First-principles data

## Tb3Pd4In (space group Im-3m)
a learned potential, at 300 K with vibrations, on a structure that the potential relaxed and DFT didn't results
finite-temperature volume V at 300 K (MLIP, vibrations included): 20.27 A^3/atom

## Cu2TeS3 (space group Cc)
r2SCAN+rVV10 results
total (electronic + ionic) dielectric constant: 15.7

## Zr4CN2S2 (space group R-3m), wavelength: 633, thickness: 10
GGA-PBE results
optical reflectance for 633 nm light: 27 %
Q_LSP (−ε′/ε″) at 633 nm: 0.00
L*: 61
a* value: -1
b* value: -6
C* (CIE L*C*h): 6

## K2Mn2AsP (space group P4mm)
r²SCAN results
enthalpy of formation: -0.69 eV atom⁻¹

## larnite (Ca2SiO4)
r²SCAN results
atomic volume: 12.3 A^3/atom
lab value: volume 12.24 Å³/atom (diffraction)

## Li2TlBO3 (space group Pmmn)
HSE results
calculated band gap Eg: 3.50 eV

## NaMo3Te3 (space group P6_3/m)
r2SCAN+rVV10 results
magnetization M: 0.00 μB per atom

## Sr2MgWO6 (space group I4/m)
r2SCAN with independent particles and HSE06's gap, at long wavelengths results
Δn(ω→0) in the IPA: 0.007
static refractive index in the independent-particle approximation: 2.04

## CaCrF6 (space group R-3)
r2SCAN+U results
atomic volume: 14.3 A^3/atom
lab value: volume 14.54 Å³/atom (diffraction)

## ZrNCl (space group P4/nmm)
r²SCAN results
enthalpy of formation: -1.92 eV atom⁻¹

## KCrS (space group P4/nmm)
r²SCAN results
magnetization M: 0.00 μB per atom

## CsTe2O6 (space group R-3m)
r²SCAN results
r2SCAN coherence fraction κC/(κP + κC) at 300 K: 15 %
ratio of κL in the most conductive direction to that in the least conductive at 300 K (Boltzmann transport, r²SCAN): 1.03
minimum over directions of the lattice thermal conductivity κl at 300 K from r2SCAN Boltzmann transport: 2.50 W/(m·K)
average frequency-normalised phonon broadening at 300 K at the r2SCAN level: 2.5 %
max. principal κL (300 K, BTE, r2SCAN): 2.58 W/(m·K)
phonon mean free path at 50% cumulative lattice thermal conductivity at 300 K (BTE, r2SCAN): 11.5 nm

## HfTiInC (space group P63mc)
r2SCAN+rVV10 results
calculated band gap Eg: 0.00 eV

## CsAu(IO3)4 (space group P1)
GGA-PBEsol results
ρ_calc: 5.49 g/cm^3

## CdZn(SeCN)4 (space group P1)
r²SCAN results
electronic dielectric constant: 3.10
min. optical phonon freq. (Γ point): 25 cm-1
highest phonon frequency at Γ with the non-analytical term correction: 2191 cm-1

## LaPSe (space group P2_1/m)
r²SCAN results
ρ_calc: 5.47 g/cm^3
formation energy with respect to competing phases: -35 meV per atom
energy of cohesion: 5.06 eV atom⁻¹

## LiYMgBr6 (space group P312)
HSE results
calculated band gap Eg: 5.19 eV

## NaHSe (space group P2_1/m)
r²SCAN results
enthalpy of formation: -0.71 eV atom⁻¹
lab value: NaHSe (phase not stated): formation enthalpy -27.8 kcal/mol (298 K)

## LiCaTaS4 (space group Pnma)
r²SCAN results
ρ_calc: 3.46 g/cm^3
formation energy with respect to competing phases: 19 meV per atom
energy of cohesion: 4.92 eV atom⁻¹

## KMgHF2 (space group P4/mmm)
the Bethe-Salpeter equation (on r2SCAN's bands) results
Eb^BSE (lowest singlet exciton): 1.512 eV
energy offset ΔE of the lowest optically bright exciton from the lowest singlet state: 0.000 meV
total oscillator strength of the lowest bright exciton: 7.04 per nm³
oscillator strength of the first bright exciton along its strongest polarization direction: 21.1 per nm³
energy of the lowest singlet exciton relative to the lowest triplet: 1058.4 meV

## LaSiBr (space group P-3m1)
DFT-LDA results
atomic volume: 26.0 A^3/atom

## TaH (space group Cccm)
phonons alone in PBEsol, at 300 K results
electronic mean free path ℓ at T = 300 K: 14.9 nm

## Na2Bi5 (space group P4/mbm)
r2SCAN+rVV10 results
ρ_calc: 8.74 g/cm^3
formation energy with respect to competing phases: 33 meV per atom
energy of cohesion: 2.33 eV atom⁻¹
Fermi-level density of states: 0.43 per eV per atom

## La2NCl (space group R-3m)
isotropic Eliashberg theory in PBEsol results
superconducting transition temperature from isotropic Eliashberg theory: 0.0 K

## Zr4Nb5WAl2 (space group Amm2)
a calculation of the electrons' pair interaction (RPA screening on LDA's bands) results
Coulomb parameter μ: 0.55

## Li2SrNb2O7 (space group I4/mmm)
HSE results
atomic volume: 11.7 A^3/atom
lab value: volume 11.76 Å³/atom (diffraction)

## Sc2Hf2O7 (space group Amm2)
r2SCAN with independent particles and HSE06's gap, at 589 nm results
refractive index n (λ = 589 nm): 2.10

## Hg2Sb4O5Br4 (space group P2_1/c)
r2SCAN with independent particles and HSE06's gap, at 589 nm results
optical birefringence at λ = 589 nm (provided ħω is below the direct bandgap): 0.270
refractive index at 589 nm (for photon energies below the direct gap): 2.25

## CaAgTeF (space group P4/nmm)
HSE results
calculated band gap Eg: 2.25 eV

## Ba3SbI3 (space group Pm-3m)
HSE results
calculated band gap Eg: 1.39 eV

## NaGeNbO5 (space group Cc)
r²SCAN results
ρ_calc: 4.32 g/cm^3
formation energy with respect to competing phases: -6 meV per atom
energy of cohesion: 5.60 eV atom⁻¹

## TlCuThTe3 (space group Cmcm), gap: HSE06, wavelength: 589, thickness: 500
r2SCAN+rVV10 with independent particles and HSE06's gap, where absorption reaches 1 per μm results
remark: by direct transitions alone, 0.31 eV above the indirect gap
photon energy at which the absorption coefficient reaches 1 μm⁻¹: 1.89 eV